## FeCoSi4 in R-3m, (0001) plane strained biaxially by +1.2%
DFT (PBEsol) results
strain perpendicular to the (0001) plane: -1.201 %

## zinc-blende GaBi in F-43m, -1.6% uniaxial strain along [001]
DFT (PBEsol) results
remark: doubtful: the k-mesh, or the interpolation on it, may be too coarse
density of states within about 0.2 eV of the Fermi energy: 0.109 states/eV per atom

## SnSi3C2Ge2 in P3m1
DFT (r2SCAN) results
remark: doubtful: it includes the strain energy of another functional's geometry
E_form: 0.20 eV per atom

## Zn2Al2O5 in P63/mmc, -2% biaxial strain in the (10-10) plane
rigid-ion Morse (force field) results
ΔE vs. the undeformed cell: 4.625 meV atom⁻¹
mean biaxial stress (tension positive): -3.635 GPa

## CuSnO3 in R-3
DFT (PBEsol) results
density of states within about 0.2 eV of the Fermi energy: 0.519 states/eV per atom
spin polarization near the Fermi level: -99.91 %
maximum local spin moment: 0.622 μB

## Cd2AsCl in P3m1
DFT (PBE) results
softest optical mode frequency at q = 0 (negative if unstable): 27.21 1/cm

## HfSnS2Se2, nanosheet, uniaxial strain ε_xx = +0.5%, x ∥ shortest lattice vector
DFT (r2SCAN) results
remark: doubtful
electron affinity χ: 6.13 eV

## rhombohedral BiFeO3 in R3c, +1.5% biaxial strain in the (0001) plane
DFT (r2SCAN) results
electron band mass: 3.20 mₑ

## Ge2Si3C3Sn2 in R3m, (0001) plane strained biaxially by +0.8%
DFT (PBE) results
calculated band gap: 0.00 eV

## Ga2Al2N3P in Pm
GW (G0W0@PBE) results
calculated band gap: 1.47 eV

## InYSc2N4 in Pmm2
DFT (PBE) results
hole conductivity effective mass (directional harmonic mean): 0.380 mₑ

## Sr2SnTiO6 in I4/m, (100) plane strained biaxially by -0.5%
DFT (PBEsol) results
softest optical mode frequency at q = 0 (negative if unstable): -53.97 1/cm
average ε_∞: 4.976
orientationally averaged refractive index in the long-wavelength limit: 2.231

## ZrPtSe4 in P2/m, at 1.5 GPa
PBE0 results
calculated band gap: 0.00 eV

## B2 MnPt
DFT (PBE) results
remark: not the ground state
magnetic moment per atom: 2.27 μB per atom

## ThCr2Si2-type BaRu2As2 in I4/mmm, -0.75% biaxial strain in the (001) plane
DFT (PBE) results
a-axis lattice constant: 4.163 Å
lattice constant c: 12.45 Å
calculated density: 7.529 g/cm³
mean nearest-neighbour (NN) spacing: 2.642 Å
minimum first-shell distance around Ba: 3.479 Å
maximum first-shell Ba–neighbour separation r_max: 4.372 Å
lab value: unstrained BaRu2As2 (ThCr2Si2-type tetragonal, I4/mmm): a = 4.152, c = 12.25 Å (300 K, powder XRD)

## SrCaVO4 in I4mm
DFT (PBE) results
volume: 12.7 A^3/atom

## ordered InSe0.5S0.5 in Cm, ordering with Cm symmetry, 67% of pairs unlike
PBE+D3(BJ) results
a-axis lattice constant: 16.54 Å
cell length b: 3.960 Å
lattice constant c: 13.69 Å
calculated density: 5.090 g/cm³
mean nearest-neighbour (NN) spacing: 2.569 Å

## ScCu2InO4 in P-3m1, +2% (0001) biaxial strain, out-of-plane dimension fixed
DFT (LDA) results
calculated band gap: 0.78 eV

## AuBiNCl in R3m
DFT (LDA) results
remark: doubtful: the gap is so narrow that the bands may be crossed or inverted
calculated lowest direct band-gap energy E_dir: 0.726 eV

## NaMgAs in P4/nmm, ε = -1.5% along [100], all other strain components zero
GW (G0W0@PBE) results
calculated band gap: 1.87 eV

## SrPbZr2O6 in I-42m
MACE-MPA-0 (machine-learned potential) results
E_form: -2.99 eV per atom

## ordered Hf1.5Zr1.5O in C2
DFT (PBE) results
remark: doubtful: it includes the strain energy of another functional's geometry
E_form: -1.36 eV per atom

## Cu3In2GaO6 in P-3m1
DFT (r2SCAN) results
remark: doubtful: it includes the strain energy of another functional's geometry
E_form: -1.33 eV per atom

## Cs2Cu2Cl3Br3 in Cm
PET-OMat-S (machine-learned potential) results
E_form: -1.16 eV per atom

## MoP in P-6m2, -2% uniaxial strain along [11-20]
MACE-MPA-0 (machine-learned potential) results
ΔE vs. the undeformed cell: 6.176 meV atom⁻¹
σ_uniaxial (tensile > 0): -6.911 GPa

## ZnSnSSe in P4/mmm
PET-MAD-S 1.6 (machine-learned potential) results
volume: 21.7 A^3/atom

## ordered Mo0.5W0.5O3 in P4mm, uniaxially strained by -3.6% along [110]
DFT (PBE) results
remark: doubtful: the cells may differ in a second way, such as a distortion that only some of them made, so their differences needn't come from the stated change
calculated band gap: 0.39 eV

## Ta4Se7S in Cm
DFT (PBEsol) results
remark: doubtful: it includes the strain energy of another functional's geometry
E_form: -0.87 eV per atom

## ThAu2 in P6/mmm, at 4.5 GPa
WC results
density of states within about 0.2 eV of the Fermi energy: 0.600 states/eV per atom
mean carrier speed at the Fermi energy: 4.951 10⁵ m/s

## LaVO3 in Imma, fixed YVO3 cell
DFT (PBEsol) results
mean nearest-neighbour (NN) spacing: 2.012 Å
average distance from the La site to its 5 nearest neighbors: 2.456 Å

## RuFe2Pt in P4/mmm, fixed RuFe2Ni cell
DFT (PBE) results
density of states within about 0.2 eV of the Fermi energy: 1.485 states/eV per atom
spin polarization near the Fermi level: -33.01 %
maximum local spin moment: 2.407 μB

## Ba2TiSnO6 in P4/mmm, uniaxially strained by -2.4% along [001]
DFT (r2SCAN) results
a-axis lattice constant: 5.780 Å
lattice constant c: 3.981 Å
calculated density: 6.708 g/cm³
mean nearest-neighbour (NN) spacing: 2.164 Å
minimum first-shell distance around Ti: 1.990 Å
maximum first-shell Ti–neighbour separation r_max: 1.993 Å